Calculated properties

At the r2SCAN meta-GGA level, Y₂AuAl (space group Fm3̄m) shows a shear modulus G of 31 GPa and a Young's modulus of 82 GPa.
At the r2SCAN+rVV10 level, Sr2Au3As (space group Fmmm) shows a compression modulus of 64 GPa.
At the Boltzmann equation in r2SCAN level, Pb₃GeO₈ (space group Immm) shows a coherence fraction κ_C/(κ_P + κ_C) at 300 K from r2SCAN BTE calculations of 6.33 % and an average relative linewidth ⟨Γ/ω⟩ at 300 K from the r2SCAN phonon Boltzmann equation of 3.06 %.
According to DFT (PBEsol), BeHgSn₂As₄ (space group I4̄2m) (temperature: 300) has a 4ph share of the total scattering rate of heat-carrying phonons in a PBEsol phonon BTE calculation at 300 K of 17.7 % and a Λ_50 (PBEsol phonon BTE, 300 K) of 100.9 nm.
At the r2SCAN0 level, spinel cadmium aluminate (space group Fd3̄m) shows an atomic volume of 10 A^3/atom.
According to phonons at Γ and the response to a field (r2SCAN+U+rVV10), PbCuAsO₄ (space group P1̄) has a static dielectric constant ε_s (AMSET input) of 12.7 and an effective polar optical phonon energy of 34 meV.
According to r2SCAN meta-GGA, a (112̄)-oriented surface of Ag₂S₃ (space group C2/c) has a surface energy γ of 0.3 J/m2.
According to r2SCAN+rVV10, LiCu₈ (space group P1̄) has a theoretical band gap of 0.0 eV.
According to r2SCAN meta-GGA, TmTaOs2 (space group P4/mmm) has a photon-energy span of the hyperbolic band of 0.00 eV, a chroma C* of 4, a CIE 1976 lightness (L*) of 78.1, an a* (redness/greenness) of 2, a colour coordinate b* of -4 and a lowest principal plasma energy of 3.44 eV.
According to phonons alone in r2SCAN, at 300 K, CaCuIn2 (space group Cmcm) has an electron mean free path λ at 300 K (r2SCAN, with any SOC correction) of 14.5 nm and a phonon contribution to the electrical resistivity at 300 K at the r2SCAN level, with any spin-orbit coupling (SOC) correction included of 14.77 uOhm cm.
At the r2SCAN meta-GGA level, a (213̄0)-oriented surface of Hf₅NiSb₃ (space group P6₃/mcm) (nonmagnetic calculation) shows a surface energy γ of 1.3 J/m2.
At the DFT (PBEsol) level, BeSnP₂ (space group I4̄2d) (temperature: 300) shows a κ_lat,c (300 K, BTE, PBEsol) of 29.16 W/m·K.
According to r2SCAN meta-GGA, Th₅C (space group R3̄m) has a shear modulus G of 41 GPa and a Young's modulus of 99 GPa.
According to G₀W₀@PBEsol, MnCoGe (space group Pnma) has an electron lifetime at 2 eV (G0W0 on PBEsol) of 3.2 fs, an electron λ_inel (2 eV, G₀W₀ on PBEsol) of 1.0 nm, an electron λ_inel (5 eV, G₀W₀ on PBEsol) of 0.8 nm, a hole lifetime at 2 eV (G0W0 on PBEsol) of 3.3 fs, a hole IMFP at 2 eV from PBEsol-based G0W0 of 0.3 nm and a ratio of majority-spin to minority-spin electron inelastic mean free paths at 2 eV (G0W0 on PBEsol) of 8.3.
At the perturbation theory (r2SCAN) level, CsInI2 (space group R-3m) (temperature: 600, bands: hse06, carriers: electrons, doping: 19) shows a high-frequency dielectric constant used as input to AMSET of 3.9.
At the the Boltzmann equation for a metal (on r2SCAN's electron-phonon coupling, with PBEsol's spin-orbit correction) level, Sc₃PtCu₂ (space group P3̄m1) shows an electron mean free path λ at 300 K (r2SCAN, with any SOC correction) of 3.4 nm, a phonon-limited electrical resistivity at 300 K of 44.03 uOhm cm, a line resistivity at 8 nm linewidth and 300 K (square cross-section, r2SCAN with any spin-orbit coupling correction) of 60.0 uOhm cm, a Drude relaxation time at 300 K (r2SCAN, with any spin-orbit correction) of 7.6 fs, a resistivity anisotropy ρ_max/ρ_min (r2SCAN, with any spin-orbit correction) of 1.02 and an electrical resistivity due to phonon scattering at 300 K in the direction of highest conductivity (r²SCAN plus any spin-orbit coupling correction) of 43.73 uOhm cm.
According to HSE06 hybrid DFT, InNbO4 (space group P2/c) has a theoretical band gap of 4.8 eV.
At the r2SCAN meta-GGA level, LiGa (space group Fd-3m) shows an atomic volume of 15 A^3/atom. In the lab, LiGa (Fd-3m) shows a volume of 14.54 Å³/atom (diffraction).
At the r2SCAN meta-GGA level, a (102)-oriented surface of Ag₂BeSiTe₄ (space group I4̄) shows a surface energy γ of 0.4 J/m2.
According to AMSET without the carriers' screening of phonons (r2SCAN's bands fitted to HSE06's, with spin-orbit coupling), In₇AlAs₈ (space group F4̄3m) has a Seebeck coefficient calculated with AMSET at 900 K and an electron concentration of 10¹⁹ cm⁻³ of -114 uV/K, an intrinsic electron–polar-phonon scattering rate at 900 K of 23.9 per ps and a POP share of the total electron scattering rate at 900 K (pure crystal) of 92 %.
According to Meep, on r2SCAN, Ru2Al3 (space group I4/mmm) (gap: HSE06, wavelength: 193, period: 100, width: 30, height: 150) has a wire-grid extinction ratio (ER) at λ = 193 nm of 28.9 dB and a 193 nm transmittance as a wire-grid polarizer of 28 %.
According to r2SCAN meta-GGA, Sc₂N (space group R3̄m) has a line resistivity at 8 nm linewidth and 300 K (square cross-section, r2SCAN with any spin-orbit coupling correction) of 34.0 uOhm cm, a Drude relaxation time at 300 K (r2SCAN, with any spin-orbit correction) of 12.2 fs, a Ziman resistivity ρ_e-ph at T = 77 K (r²SCAN plus SOC correction, if any) of 2.03 uOhm cm, a Drude plasma frequency from r2SCAN, SOC-corrected where applicable of 3.54 eV, a r2SCAN phonon-limited temperature coefficient of resistivity α at 300 K with any correction for spin-orbit coupling of 0.439 % per K and a resistivity anisotropy ρ_max/ρ_min of 3.95.
At the r2SCAN meta-GGA level, Mn₃Co₄Ga (space group I4/mmm) shows an enthalpy of formation of -0.2 eV/atom.
According to HSE06 hybrid DFT, BaSm2CoO5 (space group Imm2) (remark: 4f moments left out) has a largest local moment of 2.48 μ_B and a magnetization of 0.00 T.
At the r2SCAN meta-GGA level, Ti₂Nb₃Mo₄ (space group P3̄m1) shows a shear modulus G of 44 GPa and a Young's modulus of 124 GPa.
According to HSE06 hybrid DFT, Sr₂Ca(BO₃)₂ (space group C2/m) has a theoretical minimum direct band gap of 5.69 eV.
At the r2SCAN+rVV10 level, B₂S₂O₉ (space group C2) shows a mass density of 2.81 g cm⁻³, an energy relative to the most stable decomposition products of -56 meV atom⁻¹ and a crystal binding energy relative to isolated atoms of 5.20 eV/atom.
According to r2SCAN+rVV10, MoO(PO₄) (space group P4/n) has a magnetic moment of 0.0 Bohr magnetons per atom.
According to DFT-LDA, Hf₄PdC₃ (space group R3̄m) (compare: mixture) has a theoretical E_g (LDA) of 0.00 eV.
At the r2SCAN with independent particles and HSE06's gap, where absorption reaches 1 per μm level, Ag₂HgSiSeS₃ (space group Cm) (gap: HSE06, wavelength: 589, thickness: 500) (remark: by direct transitions alone, 0.26 eV above the indirect gap) shows an E(α = 1 μm⁻¹) of 1.63 eV.
At the r2SCAN meta-GGA level, Zr₂S₃ (space group Fddd) shows a mass density of 4.51 g cm⁻³, an energy relative to the most stable decomposition products of -8 meV atom⁻¹, a crystal binding energy relative to isolated atoms of 5.91 eV/atom and a DOS at the Fermi level of 0.46 per eV per atom. In experiments on Zr2S3 (phase not stated), the density is 4.29 g/cm³.
At the Boltzmann equation in r2SCAN level, β-aluminium titanate shows a wave-like tunneling fraction of the lattice thermal conductivity at 300 K calculated with r2SCAN of 6.70 %, a mean relative phonon linewidth at 300 K (r2SCAN) of 2.4 % and a κ_l,avg (300 K, phonon BTE, r2SCAN) of 12.47 W/m·K. When Al2TiO5 (Cmcm) is measured, the thermal conductivity is 2 W/(m K) (tialite, ceramic, sintered at 1500 C, density only 2.9-3.0 g/cm3).